Computed values

PET-MAD-S 1.6+D3(BJ) (machine-learned potential) predicts that SrPdF6 in R-3m has a mean atomic volume of 12.9 Å³/atom.
HSE12s gives In5N4As in I-4m2 a mean atomic volume of 17.4 Å³/atom.
PBEsol gives LaPt4Zn in Cmmm a mean atomic volume of 17.9 Å³/atom.
PBEsol gives LaY3C8 in Immm a mean atomic volume of 14.3 Å³/atom.
SevenNet-l3i5 (machine-learned potential) gives Ca2OTe in I-42d a mean atomic volume of 24.7 Å³/atom.
r2SCAN predicts that Ca3SnS4 in P4/mmm (at a pressure of 6 GPa) has a mean atomic volume of 21.7 Å³/atom.
GFN1-xTB (tight binding) predicts that wurtzite GaN in P63mc has a mean atomic volume of 13.0 Å³/atom. When GaN (P63mc) is measured, the volume is 11.52 Å³/atom (diffraction).
HSEsol predicts that TiCrMo in Imma has a mean atomic volume of 14.5 Å³/atom.
PBEsol predicts that HfTiO4 in Pmn21 has a mean atomic volume of 9.3 Å³/atom.
LDA gives GaAlP2 in Cm a mean atomic volume of 19.9 Å³/atom.
MACE-MPA-0 (machine-learned potential) gives BaSrCu2As2 in P-3m1 a mean atomic volume of 24.2 Å³/atom.
PBEsol predicts that Rh6Cu3SnSi2 in Immm has a mean atomic volume of 13.0 Å³/atom.
BLYP predicts that RuIr3 in Pm-3m has a mean atomic volume of 15.0 Å³/atom.
r2SCAN predicts that Li3NbS3Te in R3m has a mean atomic volume of 29.5 Å³/atom.
HSE06 gives Ca6PtAg in Amm2 (+0.75% uniaxial strain along [010]) a mean atomic volume of 33.4 Å³/atom.
PET-OMAD-S (machine-learned potential) gives rock-salt CsF in Fm-3m a mean atomic volume of 26.3 Å³/atom. Measurements on CsF (Fm-3m) find a volume of 27.11 Å³/atom (diffraction).